Calculated properties

At the DFT (r2SCAN) level, NiAs-type magnesium selenide (P6$_{3}$/mmc) shows a V/N of 21 Å3/atom.
At the DFT (r2SCAN) level, NaMg$_{4}$Ta$_{9}$Zn$_{2}$B$_{24}$ (P6/mmm) shows a V/N of 12 Å3/atom.
At the DFT (r2SCAN) level, scandium bismuth selenide (Sc$_{2}$BiSe) (R$\bar{3}$m) shows a shear modulus of elasticity of 45 GPa and a modulus of elasticity of 111 GPa.
According to hybrid DFT (HSE06), trilithium tantalate (I$\bar{4}$3m) has a calculated band gap of 6.1 eV. In experiments on Li3TaO4 (alloy, Fm-3m), the band gap is 4.65 eV.
According to DFT (r2SCAN), LiSc$_{5}$Hf$_{2}$(AsO$_{4}$)$_{8}$ (I$\bar{4}$2m) has a magnetization M of 0.0 μ_B/atom.
According to DFT (r2SCAN), intermetallic Pd$_{2}$CuAg (P4/mmm) has a magnetization M of 0.0 μ_B/atom.
At the DFT (r2SCAN) level, sodium rhodium phosphide (NaRh$_{5}$P$_{3}$) (Cmcm) shows a density ρ of 7.44 g/cm3, a ΔE vs. competing phases of 217 meV per atom, a crystal binding energy relative to isolated atoms of 4.88 eV per atom and a N(E$_{F}$) of 0.60 per eV per atom.
According to r²SCAN+rVV10, the (211) surface of bismuth cobalt sulfide (BiCoS) (P2$_{1}$3) (ISPIN = 1) (remark: may be polar) has a specific surface energy of 1.1 J/m².
According to DFT (r2SCAN), intermetallic V$_{5}$Cu$_{4}$ (I4/mmm) has a ΔH$_{f}$ of 0.0 eV per atom.
At the RPBE level, the Ru$_{4}$Ir$_{6}$Sb$_{11}$Te$_{9}$ (001) surface (P1) (slab: large) shows an energy of adsorption of OH (GGA-RPBE) of 0.81 eV, an energy of adsorption of OOH (GGA-RPBE) of 3.84 eV and an OH adsorption energy minus OOH adsorption energy using the RPBE functional of -3.02 eV.
At the r²SCAN+rVV10 level, potassium tungsten telluride (KW$_{3}$Te$_{3}$) (R$\bar{3}$) shows a V/N of 27 Å3/atom.
At the hybrid DFT (HSE06) level, Ba$_{2}$CdSeO$_{6}$ (Fm$\bar{3}$m) shows a calculated lowest direct bandgap of 1.80 eV, a calculated E$_{g}$ (with SOC) of 1.80 eV, a density ρ of 6.88 g/cm3 and a ΔE vs. competing phases of 66 meV per atom.
At the r²SCAN+rVV10 level, InSCl (R3m) shows a K$_{0}$ of 29 GPa.
At the BEEF-vdW level, intermetallic Ca$_{3}$Ga (Pnma) (compare: mixture) shows a DFT formation energy E$_{form}$ (BEEF-vdW) of -0.256 eV per atom, a σ(ΔE$_{f}$) over the BEEF-vdW ensemble of 0.069 eV per atom, an ensemble error estimate for the energy with respect to the mixture of competing phases of 15 meV per atom and a fraction of the ensemble in which it is lower in energy than the mixture of competing phases of 9 %.
At the r²SCAN+rVV10 level, Ca3GeSe2S2 (Pmn21) shows a K$_{0}$ of 56 GPa.
At the DFT (r2SCAN) level, orthorhombic perovskite NdRuO$_{3}$ (remark: 4f moments left out) shows a maximum on-site magnetic moment of 0.57 μ_B, a μ$_{0M}$ of 0.00 T and a magnetic energy difference ΔE = E$_{other}$ − E$_{FM}$ (lowest-energy other order) of -7.6 meV per magnetic atom.